First-principles data

CdI2-type HfS2, -1% (0001) biaxial strain / GW (G0W0 from PBE) / calculated band-gap energy: 1.77 eV; vs measured: unstrained HfS2 (P-3m1): band gap = 2.06 eV (20 K, transmittance and thermoreflectance)